| formula | symmetry | system | theory | remark | formation energy per atom [eV per atom] | experiment |
|---|---|---|---|---|---|---|
| FeMnO2 | #12 | - | DFT-PBEsol | doubtful | -1.07 | - |
| BiTeBr | #186 | - | r²SCAN+D3(BJ) | - | -0.64 | BiTeBr (P3m1): formation enthalpy -127.2 kJ/mol (298 K, from decomposition vapour pressure data) |
| InAs | Cmcm | - | MACE-MPA-0 (machine-learned potential) | doubtful | -0.06 | InAs (F-43m): formation enthalpy -58.6 kJ/mol, or -0.304 eV/atom (298 K) |
| Na2TaNbO6 | #146 | - | DFT (LDA) | doubtful: it includes the strain energy of another functional's geometry | -2.97 | - |
| ZrCo2 | #227 | - | DFT (r2SCAN) | doubtful: it includes the strain energy of another functional's geometry | -0.16 | formation enthalpy -107 kJ/mol (298 K, direct synthesis calorimetry) |
| La5Sb3 | #193 | - | DFT-PBE | - | -1.01 | formation enthalpy -853.7 kJ/mol (300 K, direct-reaction isoperibol calorimetry) |
| MgZn3O4 | #156 | - | RPBE | doubtful: it includes the strain energy of another functional's geometry | -1.68 | - |
| Hf3N4 | #220 | - | PET-OMat-S (machine-learned potential) | - | -1.57 | - |
| Pd2Ni2SiGe3 | #6 | - | SevenNet-l3i5 (machine-learned potential) | - | -0.41 | - |
| BaPbO2 | #123 | - | DFT-PBE | - | -1.74 | - |
| Pt8GeSi3 | P2/m | - | PET-OMAD-S (machine-learned potential) | - | -0.66 | - |
| HoRu2Ge2 | #139 | - | PET-OMat-S (machine-learned potential) | - | -0.62 | - |
| NiCoN2Cl2 | #38 | - | rev-vdW-DF2 | not the ground state | 0.22 | - |
| InGa2BAs4 | P3m1 | - | DFT-PBE | - | -0.02 | - |
| B4 MgSe | - | - | DFT (LDA) | - | -1.18 | MgSe (rocksalt, Fm-3m): formation enthalpy -272.3 kJ/mol (298 K) |
| InSe | P63/mmc | - | DFT-PBE | doubtful: it includes the strain energy of another functional's geometry | -0.43 | InSe (phase not stated): formation enthalpy -28.2 kcal/mol, or -0.611 eV/atom (298 K, combustion calorimetry) |
| KLaSn2O6 | #123 | - | LAK | doubtful: it includes the strain energy of another functional's geometry | -2.49 | - |
| Mg5Se2Te3 | #119 | - | RPBE | - | -1.03 | - |
| Ru3Ir2NiCu2 | #21 | - | PET-OMat-S (machine-learned potential) | - | 0.15 | - |
| Sn2Si4C5Ge | Cm | - | DFT-PBEsol | - | 0.27 | - |
| Mg2CaHgS4 | R3m | - | DFT-PBE | - | -1.20 | - |
| HfZrO4 | #166 | - | DFT (r2SCAN) | doubtful: it includes the strain energy of another functional's geometry | -3.70 | - |
| TaReS2Se2 | P-6m2 | - | DFT-PBEsol | doubtful: it includes the strain energy of another functional's geometry | -0.59 | - |
| La6AlSn | P4/mmm | - | PET-OMat-S (machine-learned potential) | - | -0.33 | - |
| SrInBi | #194 | - | PET-OMAD-S (machine-learned potential) | - | -0.50 | - |
| Na2In2O3Se | #44 | - | MACE-MPA-0 (machine-learned potential) | - | -1.36 | - |
| KNaBr3 | #167 | - | DFT-PBE | - | -1.23 | - |
| Ag5PS4 | #36 | - | DFT-PBEsol | - | -0.08 | - |
| LaAgO3 | #167 | starting from the R3c structure | SevenNet-l3i5 (machine-learned potential) | - | -1.67 | - |
| PbFe2TiO6 | #146 | - | DFT-PBEsol | - | -1.72 | - |
| BaSrZr2S6 | #187 | - | PET-OMAD-S (machine-learned potential) | - | -1.76 | - |
| In4TeSe2S | #156 | - | MACE-MPA-0+D3(BJ) (machine-learned potential) | - | -0.45 | - |